First-principles data

* NaCl-type NdSb: DFT (r2SCAN) (remark: 4f moments left out) magnetic moment per atom 0.00 μB/atom [experiment: saturation moment per atom 1.405 μB (single crystal, in a saturating field, 1.8 K, high-field magnetization)]
* tetragonal Pr2Ni2In [#127]: DFT (r2SCAN) mean atomic volume 22.0 A^3/atom
* rhombohedral Ba3W2O9 [#167]: hybrid DFT (HSE06) enthalpy of formation -2.70 eV atom⁻¹
* monoclinic Sr2VCl6(1 0 -2) surface [#14]: DFT (r2SCAN) IP 4.94 eV
* cubic Fe64SnSi63 [#221]: DFT-PBEsol mass density 6.90 g cm⁻³, formation energy ΔEcp relative to the most competing phases 24 meV atom⁻¹, Fermi-level density of states 0.25 per eV per atom
* TiP2S6 [Fdd2], (111) surface: r2SCAN+rVV10 (remark: may be polar) γ_surf 0.29 J/m^2
* Fe3Ni12Ge [Im-3m], (100) surface: DFT (r2SCAN) γ_surf 2.50 J/m^2
* orthorhombic SmInO3: r2SCAN+rVV10 mass density 7.83 g cm⁻³, formation energy ΔEcp relative to the most competing phases -15 meV atom⁻¹
* triclinic Sr11CaCo6Si12O42 [#1]: r2SCAN+U elastic shear modulus 42 GPa, elastic modulus (E) 110 GPa
* rhombohedral LaAlO3, V_{O}⁰ defect: hybrid DFT (HSE06) M_tot(with vacancy) − M_tot(pristine) 0.00 Bohr magnetons
* Bi6FeNb3O18 [P1]: DFT (r2SCAN) maximum local magnetic moment 3.75 Bohr magnetons, saturation magnetization 0.00 T, energy of the lowest non-ferromagnetic order relative to the ferromagnetic state -6 meV per magnetic atom
* monoclinic ScSbTe3 [#11]: DD-RSH-CAM with spin-orbit coupling calculated bandgap energy 0.78 eV
* double perovskite NaLaMgTeO6(0 0 1) surface: HSE06, as a correction to r2SCAN+rVV10 (remark: the crystal distorts in a learned potential) HSE06 ionization potential of the most stable surface 7.08 eV, electron affinity (EA) from the HSE06 hybrid functional 1.95 eV
* LaPt2Ge2 [P4/nmm]: r2SCAN+rVV10 magnetic moment per atom 0.00 μB/atom
* Zr3Pt3Sb4 [I-43d]: HSEsol calculated lowest direct bandgap 1.41 eV, mass density 11.00 g cm⁻³, formation energy ΔEcp relative to the most competing phases 23 meV atom⁻¹
* Ba18Sr35MgO54 [P1]: DFT (r2SCAN) magnetic moment per atom 0.00 μB/atom
* triclinic Sr16Cu7MoO28 [#1]: r2SCAN+U enthalpy of formation -2.32 eV atom⁻¹
* hexagonal TaRu3(20-21) surface [#187]: DFT (r2SCAN) γ_surf 2.66 J/m^2
* tetragonal Li2CaTiO4 [#121]: hybrid DFT (HSE06) calculated lowest direct bandgap 6.24 eV
* cubic Nb3W [#225]: DFT (r2SCAN) mean atomic volume 17.4 A^3/atom
* Sr2SBr2 [P-3m1]: r2SCAN+rVV10 calculated difference between the minimum direct gap and the fundamental band gap of the freestanding monolayer 0.35 eV, single-layer E_vac − E_VBM (E_vac − EF for a metal) 7.49 eV, vacuum level offset ΔE_vac between the two sides of an isolated layer 0.00 eV, calculated band gap increase from bulk to freestanding monolayer 0.26 eV, net sheet magnetisation of a free-standing layer 0 μB per nm²
* Mn3Ga2Al2 [C2/m], (20-3) surface: DFT (r2SCAN) γ_surf 1.37 J/m^2
* orthorhombic ZrPtZn [#63]: DFT (r2SCAN) mass density 11.20 g cm⁻³, formation energy ΔEcp relative to the most competing phases -40 meV atom⁻¹, cohesive energy 5.19 eV atom⁻¹, Fermi-level density of states 0.53 per eV per atom
* NaTl-type LiZn [#227]: DFT (r2SCAN) mass density 4.23 g cm⁻³, formation energy ΔEcp relative to the most competing phases -22 meV atom⁻¹, cohesive energy 1.73 eV atom⁻¹, Fermi-level density of states 0.29 per eV per atom
* Ta [Im-3m]: DFT (r2SCAN) magnetic moment per atom 0.00 μB/atom
* LiCa26O27 [Fm-3m]: DFT (r2SCAN) enthalpy of formation -3.13 eV atom⁻¹
* hexagonal Zr6NiGa2 [#189], element: Ni: r2SCAN, with a core hole mean Ni 2p3/2 BE (with core hole) 853.12 eV, ΔEB of Ni 2p3/2 (max − min over sites) 0.00 eV
* Heusler Co2FeSn(1 0 0) surface: DFT (r2SCAN) γ_surf 1.67 J/m^2
* Tl2SiSe3 [P-1]: G0W0@r2SCAN (with r2SCAN's spin-orbit coupling added) calculated min. direct gap (G0W0, incl. SOC) 2.59 eV, calculated difference between the direct and fundamental band gaps (G0W0+SOC) 0.10 eV
* Cs3GeSe3 [C2/c]: r2SCAN+rVV10 mass density 4.56 g cm⁻³, formation energy ΔEcp relative to the most competing phases -22 meV atom⁻¹, cohesive energy 3.28 eV atom⁻¹
* tetragonal MgHgSi2As4 [#82]: r2SCAN+rVV10 elongation of the equilibrium crystal habit 1.03, equilibrium morphology flatness 1, largest {hkl} Wulff area fraction 30 %, surface energy weighted by Wulff facet area fractions 0.80 J/m^2, 5 nm particle formation energy -0.078 eV atom⁻¹, sphericity (Wulff construction) 0.95
* alpha-Ti3SiC2: DFT-PBEsol enthalpy of formation -0.92 eV atom⁻¹